DFT results

1. Rb2HgSe2 (Ibam): r2SCAN+rVV10 atomic volume 34.8 Å^3/atom
2. Fe4MnLiO8 (C2/m): PBE+U total magnetic moment per atom 0.29 Bohr magnetons per atom
3. perovskite potassium nickel trifluoride (Pm-3m): r2SCAN+U+rVV10 atomic volume 12.8 Å^3/atom
4. YbIrB4 (Cmmm): r2SCAN formation energy from the elements -0.61 eV/atom
5. CdLi2F4 (P2_1/c): r2SCAN total magnetic moment per atom 0.00 Bohr magnetons per atom
6. Zn2GaAsTe2 (Pmn21): r2SCAN+rVV10 formation energy from the elements -0.47 eV/atom
7. BaNiO3-type barium zirconium selenide: PBE atomic volume 28.9 Å^3/atom
8. Tl4Cu2Fe4O9 (P-1): r2SCAN atomic volume 16.5 Å^3/atom
9. (C2H6O2Se)(CH4O2Se) (P1): r2SCAN+D4 formation energy from the elements -0.42 eV/atom
10. CdI2-type magnesium bromide: HSE06 calculated VBM–CBM gap 5.49 eV [expt.: band gap 8.2 eV]
11. ZrIBr2 (Amm2): HSEsol atomic volume 36.1 Å^3/atom
12. Cu2ScLi5 (P4/mmm): PBE calculated VBM–CBM gap 0.00 eV
13. Ag4SrSb2 (R-3m): r2SCAN+rVV10 atomic volume 23.0 Å^3/atom [expt.: volume 23.19 Å³/atom (295 K, diffraction)]
14. Rb2ZnSe2O6 (R-3m): r2SCAN+rVV10 total magnetic moment per atom 0.00 Bohr magnetons per atom
15. NiMnSi (P-62m): r2SCAN formation energy from the elements -0.52 eV/atom
16. cesium tin iodide (C2/m): a learned potential, on a structure that the potential relaxed and DFT didn't V_MLIP (MLIP-relaxed geometry, not DFT-relaxed) 45.07 Å^3/atom, ΔEf with both energy and relaxation from an ML potential instead of DFT -1.029 eV/atom, ML-potential decomposition energy (negative if stable, structure relaxed by the potential and not by DFT) 41 meV atom⁻¹ [expt.: CsSnI3 (Pnma): volume 43.59 Å³/atom (300 K, diffraction)]
17. Cs2MgCdBr6 (Fm-3m): r2SCAN+rVV10 density ρ 4.60 g/cc, E_hull (compound itself excluded from the hull) 26 meV atom⁻¹, cohesive energy per atom 3.04 eV/atom
18. RbFeSe2O6 (P6_3mc): r2SCAN+U formation energy from the elements -1.36 eV/atom
19. Mn2FeF6 (P-1): r2SCAN+U density ρ 4.03 g/cc, E_hull (compound itself excluded from the hull) 47 meV atom⁻¹
20. Rh3CoC (Pm-3m): r2SCAN calculated VBM–CBM gap 0.00 eV
21. V3AcSm2O12 (I4_1/amd), temperature: 1200: PET-OMat corrected by r2SCAN max(αa, αb, αc) − min(αa, αb, αc) for 300–1200 K (MD, DFT-corrected potential) 7.1 ppm/°C, absolute value of the average linear CTE (300–1200 K) 6.1 ppm/°C
22. BeCo4Mn2Si (P4/mmm): PBE total magnetic moment per atom 1.00 Bohr magnetons per atom
23. Sn3P2S7 (R3): r2SCAN+rVV10 total magnetic moment per atom 0.00 Bohr magnetons per atom
24. MgCu2O4 (P4_2/m): r2SCAN formation energy from the elements -1.15 eV/atom
25. LiNi2RhO6 (Cm): r2SCAN largest atom-resolved magnetic moment 0.76 μB, saturation magnetization 0.00 T, spin polarization ratio at the Fermi energy (absolute value) 100 %, E(lowest non-FM order) − E(FM) -32.7 meV per magnetic atom
26. Cs3SbS2F4 (C2): r2SCAN atomic volume 26.8 Å^3/atom
27. Eu2O2S (P-3m1): r2SCAN atomic volume 17.6 Å^3/atom
28. Al(CO3)(OH) (Cc): HSE06 calculated smallest direct band-gap energy Eg,dir 7.08 eV, density ρ 2.23 g/cc, E_hull (compound itself excluded from the hull) 15 meV atom⁻¹
29. Cs2AgBaCl6 (Fm-3m): r2SCAN calculated VBM–CBM gap 0.00 eV
30. B2H6 (P21/c): r2SCAN+rVV10 lattice energy 25.4 kJ/mol
31. V2CoH6 (Immm): r2SCAN total magnetic moment per atom 0.00 Bohr magnetons per atom
32. Re3SiAs6 (I4/mmm): r2SCAN+rVV10 density ρ 10.44 g/cc, E_hull (compound itself excluded from the hull) 15 meV atom⁻¹, cohesive energy per atom 4.86 eV/atom